Computed values

* dhcp aluminium, at 3 GPa: DFT-PBEsol (remark: without LO-TO splitting) highest phonon wavenumber at q = 0 (without LO–TO splitting) 340 cm⁻¹
* BiSbS<sub>3</sub> (#160): PET-OMAD-S+D3(BJ) (machine-learned potential) frequency of the lowest Γ-point optical mode (negative values denote imaginary frequencies) 50.20 cm⁻¹
* Sr<sub>2</sub>TiNbO<sub>6</sub> (#123): DFT-PBE ΔH<sub>f</sub> -3.01 eV per atom
* villiaumite (sodium fluoride), +1% uniaxial strain along [110]: DFT-PBE volume 13.0 Å³/atom [observed: unstrained NaF (Fm-3m): volume 12.44 Å³/atom (303 K, diffraction)]
* FeCoNi (#44): WC density of states N(E) averaged over approximately E<sub>F</sub> ± 0.2 eV 1.134 states/eV per atom, Fermi velocity averaged over the Fermi surface 2.444 10⁵ m/s, degree of spin polarisation around E<sub>F</sub> -64.90 %, largest atomic spin magnetic moment 2.523 μ_B
* CoZnSe<sub>2</sub> (#8): DFT-PBEsol mean Se-site bond distance (CN = 4) 2.380 Å
* V<sub>2</sub>Cr<sub>2</sub>TlO<sub>10</sub> (#12): DFT-r2SCAN largest atomic spin magnetic moment 1.770 μ_B
* Mg<sub>4</sub>SnSiO<sub>8</sub> (#216), -2.4% biaxial strain in the (001) plane: DFT-PBEsol ρ<sub>calc</sub> 4.343 g/cm³, mean nearest-neighbour (NN) spacing 1.859 Å, shortest Si–X distance (X in the first shell) 1.690 Å, longest Si–neighbour distance in the first coordination sphere 1.690 Å, (001) out-of-plane strain 2.405 %
* Hg2PBr (R3m): PBE+D3(BJ) volume 29.8 Å³/atom
* Ge2SbGaTe5 (P3m1): DFT-PBEsol density of states N(E) averaged over approximately E<sub>F</sub> ± 0.2 eV 0.280 states/eV per atom
* ordered Si<sub>0.5</sub>Sn<sub>0.5</sub> (#160): AM05 (remark: doubtful) density of states N(E) averaged over approximately E<sub>F</sub> ± 0.2 eV 0.121 states/eV per atom
* Fe<sub>6</sub>PtGe (#123): DFT-PBE volume 12.5 Å³/atom
* Sn<sub>2</sub>GeSiO<sub>8</sub> (#5), +3% uniaxial strain along [100]: mBJ calculated direct band gap 4.863 eV
* GeSn<sub>2</sub>N<sub>4</sub> (#11), +2% uniaxial strain along [001]: MACE-MPA-0 (machine-learned potential) energy difference ΔE with respect to the unstrained lattice 2.017 meV per atom, σ<sub>uniaxial</sub> (tensile > 0) 2.107 GPa
* MoPt (P-6m2): DFT-PBE density of states N(E) averaged over approximately E<sub>F</sub> ± 0.2 eV 0.784 states/eV per atom, Fermi velocity averaged over the Fermi surface 5.531 10⁵ m/s
* Fe<sub>3</sub>Co (#65): DFT-PBEsol density of states N(E) averaged over approximately E<sub>F</sub> ± 0.2 eV 0.891 states/eV per atom, Fermi velocity averaged over the Fermi surface 3.173 10⁵ m/s, degree of spin polarisation around E<sub>F</sub> -6.33 %, largest atomic spin magnetic moment 2.405 μ_B
* CaZrTa<sub>2</sub>O<sub>8</sub> (#5), -0.5% biaxial strain in the (100) plane: MACE-MPA-0 (machine-learned potential) energy difference ΔE with respect to the unstrained lattice 0.600 meV per atom, average in-plane normal stress (+ tensile, − compressive) -1.593 GPa
* InGaSSe (#156): PBE+D3(BJ) length of lattice vector a 3.820 Å, c lattice constant 32.12 Å, ρ<sub>calc</sub> 4.835 g/cm³, mean nearest-neighbour (NN) spacing 2.505 Å, shortest Se–X distance (X in the first shell) 2.487 Å, longest Se–neighbour distance in the first coordination sphere 2.618 Å
* H4AsF (P63mc): DFT-PBE (remark: doubtful) volume 26.5 Å³/atom
* InGa<sub>3</sub>Se<sub>2</sub>S<sub>2</sub> (#156), at 6 GPa: PBE+D3 calculated energy gap 0.90 eV
* hexagonal zinc monosulfide, +0.75% biaxial strain in the (10-10) plane: DFT-PBEsol effective mass of electrons 0.17 m₀ [observed: unstrained ZnS (P63mc): electron mass 0.28 m_e (experimental value quoted from Madelung's 1992 compilation)]
* GeSnSSe (#160), +1% biaxial strain in the (0001) plane: DFT-HSE06 calculated direct band gap 0.320 eV
* TiSiC<sub>2</sub> (#186): DFT-PBE effective mass of electrons 0.70 m₀
* ordered In<sub>0.25</sub>Ga<sub>0.75</sub>N (#38), -0.5% biaxial strain in the (010) plane: GLLB-SC hole effective mass (harmonic mean over directions) 0.376 m₀
* Ba<sub>2</sub>ZrTiO<sub>6</sub> (#225), -1% biaxial strain in the (001) plane: rigid-ion Morse (force field) (remark: without LO-TO splitting) highest phonon wavenumber at q = 0 (without LO–TO splitting) 875 cm⁻¹
* K2In2IClBr2 (P4mm): DFT-r2SCAN calculated energy gap 2.78 eV
* ordered Cd<sub>0.5</sub>Zn<sub>0.5</sub>S (#8): PBE0@PBE calculated direct band gap 3.233 eV
* HfZn (Pm-3m): DFT-r2SCAN v<sub>L</sub> (polycrystal) 4.151 km/s, transverse elastic wave velocity in the polycrystal 2.163 km/s, elastic-constant Debye temperature T<sub>D</sub> 276.6 K
* MnHg<sub>2</sub>Te<sub>3</sub> (#8), +1.5% shear strain between [010] and [001]: PET-OMat-S (machine-learned potential) energy difference ΔE with respect to the unstrained lattice 0.292 meV per atom, shear stress 0.172 GPa
* boron monophosphide (BP) (#42): DFT-HSE06 calculated direct band gap 1.327 eV [observed: BP (F-43m): smallest direct gap 4.25 eV (film, photo- and electroreflectance)]
* Ga<sub>8</sub>PAs<sub>6</sub>Sb (#25): HSE06@PBE calculated energy gap 1.10 eV
* Ca<sub>2</sub>TiGeN<sub>4</sub> (#82), -1% uniaxial strain along [100]: DFT-PBEsol calculated energy gap 2.80 eV